Simulation summary

Q: What does Hartree-Fock+SOC give for rubidium substituting for potassium in potassium niobate (KNbO₃) [Fd3̄m, no. 227] (1/8 substitution)?
A: The calculated widest gap near the Fermi level is 12.28 eV and the calculated gap between filled and empty levels is 12.28 eV.

Q: What does HISS+SOC give for a neutral Hg antisite on the Zn site (Hg_Zn) (site 3 of 3) in Zn3Hg3S2Se4 [#156] (48 atoms per supercell)?
A: The calculated widest gap near the Fermi level is 0.849 eV and the calculated gap between filled and empty levels is 0.849 eV.

Task: estimate the HSE result for Te at the As position (Te_As) in chalcopyrite cadmium germanium diarsenide (1 of 16 replaced).
Answer: calculated widest gap near the Fermi level 0.301 eV and calculated gap between filled and empty levels 0.000 eV
As measured, undoped CdGeAs2 (I-42d) has a band gap of 0.57 eV.

Task: estimate the BEEF-vdW result for Sb2Se2Te [R-3m].
Answer: calculated widest gap near the Fermi level 0.704 eV and calculated gap between filled and empty levels 0.704 eV

Task: estimate the rVV10 result for Ge at the Mo position (Ge_Mo) in rhombohedral molybdenum(IV) sulfide (1 of 16 replaced) (remark: doubtful: the moment doesn't fit the electron count, so bands are partly filled on this k-mesh).
Answer: calculated widest gap near the Fermi level 0.604 eV and calculated gap between filled and empty levels 0.000 eV

Q: What does r2SCAN+rVV10 give for Br at the Cl position (Br_Cl) in CrNa3Cl6 [#163] (1 of 24 replaced)?
A: The calculated widest gap near the Fermi level is 2.722 eV and the calculated gap between filled and empty levels is 2.722 eV.

Task: estimate the GGA-PBEsol result for Lu substituting for Sn in Sr2SnO4 [P42/ncm] (1 in 4).
Answer: calculated widest gap near the Fermi level 2.700 eV and calculated gap between filled and empty levels 0.000 eV
When undoped Sr2SnO4 (Cmce) is measured, the optical gap is 4.6 eV (roughly, at an unstated temperature, by optical absorption).

Task: estimate the HSE result for Sb at the Pb position (Sb_Pb) in HPb2PF10 [#2] (1 of 4 replaced).
Answer: calculated widest gap near the Fermi level 3.789 eV, calculated gap between filled and empty levels 2.397 eV and net spin moment of the cell 1 μB

Task: estimate the optB88-vdW result for a neutral Bi antisite on the P site (Bi_P) in Bi3PS3 [#11] (28 atoms per supercell).
Answer: calculated widest gap near the Fermi level 0.568 eV and calculated gap between filled and empty levels 0.568 eV

Task: estimate the DD-RSH-CAM result for a neutral Mg antisite on the Zn site (Mg_Zn) in ZnCd2Mg2Te5 [#8] (40 atoms per supercell).
Answer: calculated widest gap near the Fermi level 2.367 eV and calculated gap between filled and empty levels 2.367 eV

Q: What does HSEsol+SOC give for 4H-germanium?
A: The calculated widest gap near the Fermi level is 0.529 eV and the calculated gap between filled and empty levels is 0.529 eV.

Q: What does r2SCANh give for Au substituting for Tl in Cs2NaTlF6 [Fm-3m] (1 in 4) (remark: doubtful)?
A: The calculated widest gap near the Fermi level is 2.736 eV.

Q: What does CAM-B3LYP give for BiO2 (bismuth tetroxide) [#2]?
A: The calculated widest gap near the Fermi level is 5.016 eV and the calculated gap between filled and empty levels is 5.016 eV.
As measured, BiO2 (C2/c) has an optical gap of 2.0 eV (at an unstated temperature).

Task: estimate the HSE result for a neutral O self-interstitial (O_i) in HfGeO4 (hafnium germanate) [#18] (24 atoms per supercell).
Answer: calculated widest gap near the Fermi level 4.752 eV and calculated gap between filled and empty levels 4.752 eV

Task: estimate the DD-RSH-CAM result for CsAuC2 [P4/mmm].
Answer: calculated widest gap near the Fermi level 3.990 eV and calculated gap between filled and empty levels 3.990 eV

Q: What does r2SCANh give for a neutral In antisite on the As site (In_As) in AlInAsSb [#156] (36 atoms per supercell) (remark: doubtful)?
A: The calculated widest gap near the Fermi level is 0.364 eV, the calculated gap between filled and empty levels is 0.364 eV and the net spin moment of the cell is 2 μB.